{"formula": "monoclinic Dy2O3", "xc": "the Hubbard-I limit (on PBEsol, with multiplets scaled to measurement)", "f ion's valence in the Hubbard-I limit": 3, "energy to bring an electron from the filled bands into the f shell, in the Hubbard-I limit [eV]": 5.8}
{"formula": "CsLuO2", "sg": "P63/mmc", "xc": "a fit to the RPA's screening (on r2SCAN's bands)", "inverse range of the screening [Å⁻¹]": 1.40}